Calculated properties

tetragonal intermetallic Y₂ScAg (space group P4/mmm) / SevenNet-0 (machine-learned potential) / bulk modulus B0: 60 GPa
Ba3CrO5 (space group I4/mcm), neutral O vacancy (next to 6 Ba), 36-atom cell / EV93 / M_tot per cell: 10.01 Bohr magnetons / highest spin magnetic moment among all atomic sites: 1.944 Bohr magnetons
orthorhombic Rb₂SbF₅ (space group Cmcm), (001) face, 13.6 Å film / r²SCAN+D4 / EA: 1.4 eV
tetragonal MgIn₂Po₄ (space group I-42m), (101) face, 17.1 Å film / HSE06 hybrid DFT / average nearest-neighbor distance ⟨dNN⟩: 2.862 angstrom / film thickness measured between the outermost atomic centers: 16.16 angstrom / shortest interatomic distance: 2.776 angstrom
cubic AlB₃N₄ (space group P-43m), substitutional Si on the B site, 1 in 12 / SCAN (remark: doubtful: it includes the strain energy of another functional's geometry) / energy of substitution: 2.9 eV
L21 NbCo₂Ga / DFT (PBEsol) / a: 5.878 angstrom / crystal density: 9.174 g/cm3 / average nearest-neighbor distance ⟨dNN⟩: 2.545 angstrom / avg. distance from Nb to its 8 NNs: 2.545 angstrom [observed: a = 5.95 Å]
orthorhombic strontium silicide SrSi₆ (space group Cmcm), substitutional Ni on the Si site (site 2 of 3), 1 in 36 / DFT-LDA (remark: doubtful: it includes the strain energy of another functional's geometry) / energy of substitution: -1.2 eV
monoclinic MgSnGe₂O₆ (space group C2/c), (001) face, 5.4 Å film / DFT (PBEsol) / ionization energy: 6.1 eV
L-Mg₂NF, substitutional P on the N site, 1 in 10 / MACE-MPA-0 (machine-learned potential) / energy of substitution: 2.1 eV
K2NaGa3Te6 (space group C2/m) / PET-MAD-S 1.6 (machine-learned potential) / VRH shear modulus G: 12.14 GPa / E_VRH: 32.18 GPa / highest zone-center phonon frequency of the computed cell: 176.9 cm⁻¹ / Hill-averaged Poisson ratio: 0.325 / longitudinal sound speed in the polycrystalline material: 3.075 km s⁻¹ / shear sound speed (polycrystalline): 1.565 km s⁻¹
Hf4ZnAlN2 (space group P-6m2), (11-20) surface, 6.4 Å film / r2SCAN meta-GGA / work function: 3.2 eV
orthorhombic ordered ZnSe₀.₇₅Te₀.₂₅ (space group Amm2), substitutional Sb on the Te site, 1 in 4 / optB88-vdW (remark: doubtful: it includes the strain energy of another functional's geometry) / energy of substitution: 1.5 eV